intermetallic Ta2MoCo9 (No. 160), +1.6% biaxial strain in the (0001) plane
functional: PBEsol
N(E) within ~0.4 eV of E_F: 1.015 states/eV per atom
mean in-plane stress σ_∥ (positive = tensile): 8.338 GPa

GeN8Si5 (No. 6), +1% biaxial strain in the (001) plane
functional: GFN1-xTB (tight binding)
electron band mass: 0.93 mₑ

skippenite (Bi2Se2Te) (R-3m), +1.6% uniaxial strain along [11-20]
functional: PBE+D3(BJ)
cell volume per atom: 30.0 Å³ per atom
measured: unstrained Bi2Se2Te (R-3m): volume = 29.43 Å³/atom (diffraction)

HfZrS4, sheet
functional: MS2
electron affinity χ: 5.18 eV

S5SeW3, atomically thin sheet
functional: TPSS
remark: doubtful
electron affinity χ: 3.54 eV

silica (No. 141)
functional: SCAN
remark: doubtful
direction-averaged hole mass m_h (harmonic mean): 2.429 mₑ

delafossite copper aluminum oxide (No. 166)
functional: optB88-vdW
remark: without LO-TO splitting
maximum zone-center phonon frequency (no LO-TO splitting): 728 1/cm
measured: highest zone-centre phonon = 767 cm⁻¹ (delafossite, powder, Raman spectroscopy)

Ag2Mg2CO (R3m)
functional: MACE-MPA-0 (machine-learned potential)
heat of formation: -0.09 eV/atom

SnC (P63/mmc)
functional: PBE+D3(BJ)
N(E) within ~0.2 eV of E_F: 0.018 states/eV per atom

B2 AuMg (No. 221)
functional: PBEsol
bulk modulus K: 94 GPa

As7In8P (No. 146), +0.75% uniaxial strain along [1-100]
functional: PBE
lattice parameter along the a axis: 10.69 angstrom
lattice parameter c: 13.04 angstrom
crystallographic density D_x: 5.721 g/cm^3
avg. NN distance r_NN: 2.638 angstrom
shortest As–neighbor distance in the first coordination shell: 2.649 angstrom
first-shell As bond distance (max.): 2.744 angstrom

intermetallic Pt2NiAg2Cu7 (No. 47)
functional: PBEsol
first-shell Ag bond distance (max.): 2.740 angstrom